First-principles data

Compound  Space group  System  Method  Remark  Result  measured
trigonal TiNb₅N₆  P3̄m1, no. 164  -  SevenNet-l3i5 (machine-learned potential)  without LO-TO splitting  top optical phonon 584 cm⁻¹  -
tetragonal Ti₃Si  P4₂/n, no. 86  -  DFT (PBEsol)  -  density of states within about 0.4 eV of the Fermi level 1.150 states/eV per atom  -
3C-SiC  F-43m  -  GW (G₀W₀@PBE)  -  calculated smallest direct gap 5.572 eV  smallest direct gap = 6.0 eV (3C, 298 K)
monoclinic Nb₂ScYO₈  P2, no. 3  -0.75% (001) biaxial strain  DFT (PBEsol)  -  hole mass (harmonic mean over directions) 1.957 m_e; energy relative to the unstrained cell 0.861 meV/atom; mean in-plane stress, positive in tension -1.258 GPa  -
monoclinic ordered GeS₀.₂₅Se₀.₇₅  Cc, no. 9  -  PET-MAD-S 1.6 (machine-learned potential)  doubtful: it includes the strain energy of another functional's geometry  energy of formation -0.19 eV per atom  -
monoclinic Sb₂S₃  C2/m, no. 12  -  PBE+D3(BJ)  -  mean electron mass 0.23 electron masses  -
hexagonal ordered GaTe₀.₅Se₀.₅  P6̄m2, no. 187  -  PBE+D3(BJ)  -  elastic constant C44 10.40 GPa  -
trigonal GaB₅N₃Sb₃  P3m1, no. 156  under 4.5 GPa  r2SCAN+rVV10  -  density 6.209 g/cm³; mean distance to the nearest neighbour 1.925 Å; mean distance from the Sb site to its first shell of neighbours 2.478 Å  -
monoclinic AlGa₂N₃  Cm, no. 8  -  MACE-MPA-0 (machine-learned potential)  -  volume 11.4 Å³ per atom  -
rutile MoO₂  P4₂/mnm, no. 136  -  DFT (PBEsol)  -  density of states within about 0.2 eV of the Fermi level 0.534 states/eV per atom; spin polarisation near the Fermi level 31.57 %; largest spin moment on one atom 1.655 μB  -
monoclinic TaCl₂Br₂  Cm, no. 8  under 3 GPa  HSE06@PBE  -  calculated band gap 1.70 eV  -
orthorhombic ordered Ge₀.₅Si₀.₅O₂  Cmmm, no. 65  +3% (001) biaxial strain  WC  -  volume 9.1 Å³ per atom  -
monoclinic ordered In₀.₂₅Ga₀.₇₅N  Pm, no. 6  -  DFT (PBE)  doubtful  static permittivity 12.1  -
tetragonal InBAs₂  P4̄m2, no. 115  -  PBE+D3(BJ)  doubtful  density of states within about 0.2 eV of the Fermi level 0.046 states/eV per atom  -
rock-salt RbBr  Fm-3m  at 1 GPa  DFT (r2SCAN)  -  melting point 1028 K  RbBr (Fm-3m) at ambient pressure: melting point = 965 K
orthorhombic ordered PtGe₀.₅Si₀.₅  Pmn2₁, no. 31  -  r2SCAN+rVV10  doubtful: it includes the strain energy of another functional's geometry  energy of formation -0.58 eV per atom  -
hexagonal InTaO₂  P6̄m2, no. 187  -  SevenNet-0 (machine-learned potential)  -  energy of formation -1.78 eV per atom  -
orthorhombic Zr₂SrBaO₆  Amm2, no. 38  -  BLYP  -  calculated smallest direct gap 3.480 eV  -
monoclinic ordered Sc₀.₈₇₅Ga₀.₁₂₅N  C2/m, no. 12  -  DFT (r2SCAN)  -  mean electron mass 0.30 electron masses  -
PtCu3  Pm-3m  -  DFT (PBEsol)  doubtful  mean Fermi velocity 5.143 10⁵ m/s  -
monoclinic ordered Ge₀.₇₅Si₀.₂₅O₂  C2/m, no. 12  +0.75% uniaxial strain parallel to [100]  rigid-ion Morse (force field)  -  energy relative to the unstrained cell 0.547 meV/atom; uniaxial stress, positive in tension 2.534 GPa  -
orthorhombic AlB₂N₃  Imm2, no. 44  shear strain of +2.25% between the [010] and [001] directions  DFT (PBE)  -  mean distance to the nearest neighbour 1.618 Å; shortest distance from B to its first shell of neighbours 1.567 Å; longest distance from B to its first shell of neighbours 1.646 Å  -
tetragonal Ru₂CaSrO₆  P4/mmm, no. 123  under 12 GPa  DFT (r2SCAN)  doubtful  net moment 0.40 μB per atom  -
orthorhombic SbB₇P₈  Imm2, no. 44  -  DFT (LDA)  doubtful: it includes the strain energy of another functional's geometry  energy of formation 0.46 eV per atom  -
tetragonal TiZrSr₂O₆  P4mm, no. 99  -  SevenNet-l3i5 (machine-learned potential)  -  volume 13.7 Å³ per atom  -
Sn2GePb  P3m1  -  DFT (PBEsol)  -  density 6.517 g/cm³; mean distance to the nearest neighbour 2.752 Å; lattice constant a 4.499 Å; lattice constant c 7.520 Å; mean distance from the Pb site to its 4 nearest neighbours 2.813 Å  -
rhombohedral AlAuPI  R3m, no. 160  in the unit cell of AuAlPBr  PBE+D3(BJ)  -  density of states within about 0.2 eV of the Fermi level 0.386 states/eV per atom; mean Fermi velocity 4.857 10⁵ m/s  -
trigonal In₃Ag₇  P3m1, no. 156  uniaxially strained by +1.6% along [0001], zero transverse strain  DFT (PBE)  -  density of states within about 0.2 eV of the Fermi level 0.345 states/eV per atom  -
cubic Na₂O  Pn3̄m, no. 224  -  DFT (PBEsol)  without LO-TO splitting  top optical phonon 432 cm⁻¹  -
tetragonal ScPO₄  I4̄, no. 82  -  DFT (PBEsol)  without LO-TO splitting  top optical phonon 1074 cm⁻¹  -
tetradymite-type Sb₂SeTe₂  -  -  DFT (LDA)  -  volume 29.6 Å³ per atom  volume = 30.32 Å³/atom (302 K, diffraction)
trigonal Al₃P₂As  P3m1, no. 156  -1% uniaxial strain parallel to [0001]  GFN1-xTB (tight binding)  -  volume 21.3 Å³ per atom  -